Calculated properties

GFN1-xTB (tight binding) gives ordered Ge0.625Si0.375 (Pm, No. 6) (remark: without LO-TO splitting) a highest zone-center phonon of 329 cm-1.

r²SCAN+D3(BJ) gives Mg2HgZnTe4 (Pmm2, No. 25) ((100) plane strained biaxially by +1.6%, remaining dimensions unchanged) (remark: without LO-TO splitting) a highest zone-center phonon of 258 cm-1.

DFT-PBEsol predicts that In2GeO (I-42d, No. 122) (remark: without LO-TO splitting) has a highest zone-center phonon of 330 cm-1.

optB88-vdW predicts that rhombohedral graphite (C) (remark: doubtful: the k-mesh, or the interpolation on it, may be too coarse; without LO-TO splitting) has a highest zone-center phonon of 1549 cm-1. Experiment gives C (diamond, Fd-3m) a highest zone-centre phonon of 1332 cm⁻¹ (single crystal, Raman).

HISS predicts that ZrNb2W3 (P4/mmm, No. 123) (remark: without LO-TO splitting) has a highest zone-center phonon of 262 cm-1.

DFT (LDA) predicts that SrOs2O6 (P-31m) (+0.5% biaxial strain in the (0001) plane) (remark: without LO-TO splitting) has a highest zone-center phonon of 681 cm-1.

Tersoff (force field) predicts that ordered Si0.5Ge0.5 (Imm2, No. 44) ((001) plane strained biaxially by -2.4%, remaining dimensions unchanged) (remark: without LO-TO splitting) has a highest zone-center phonon of 543 cm-1. When Si0.5Ge0.5 (diamond-type random alloy, Fd-3m) is measured, the highest zone-centre phonon is 490 cm⁻¹ (film, 300 K, Raman scattering).

DFT-PBEsol gives Bi2S2Te (I4/mmm) (remark: without LO-TO splitting) a highest zone-center phonon of 288 cm-1.